First-principles data

In$_2$GaAlS$_6$ (#8) by PBE0@PBE -> calculated smallest direct gap 3.257 eV
GeSe, sheet, +1.5% biaxial strain in its plane by HSE -> ionization potential 5.0 eV
cubic perovskite SrFeO$_3$ (#221), spins ferromagnetic by GGA-PBE (remark: doubtful: it includes the strain energy of another functional's geometry) -> formation energy -2.0 eV/atom
Ta$_3$Zr$_2$NbN$_3$ (#8) by r²SCAN -> shortest distance from Nb to its first shell of neighbours 2.201 Å, longest distance from Nb to its first shell of neighbours 2.211 Å
alpha-Ga, -2% uniaxial strain along [010] by DFT-LDA -> volume 19 Å³/atom [measured: unstrained Ga (Cmce): volume = 19.47 Å³/atom (diffraction)]
HfSiC2 (P63mc) by GGA-PBEsol -> electron effective mass 0.48 m_e
GaAl$_2$ (#164), +3% uniaxial strain along [0001] by GGA-PBE -> mean transverse strain -0.447 %
CsYMg8 (C2/m) by r²SCAN (remark: doubtful: it includes the strain energy of another functional's geometry) -> formation energy 0.2 eV/atom
ordered MoS$_{0.5}$Se$_{1.5}$ (#31), -1.6% biaxial strain in the (001) plane by optB88-vdW (remark: doubtful) -> electron effective mass 0.54 m_e
ZrSe$_2$ (#164), -4.5% uniaxial strain along [11-20], other dimensions held by PBE+D3(BJ) -> lowest optical phonon at the zone centre (negative if imaginary) 112.7 cm⁻¹
Pb2STe (P4/nmm) by CHGNet 0.3.0 (machine-learned potential) -> volume 32 Å³/atom
B1 LaS, +2% biaxial strain in the (001) plane, other dimensions held by PET-OMat-S (machine-learned potential) -> energy relative to the unstrained cell 12.50 meV/atom, mean in-plane stress, positive in tension 3.735 GPa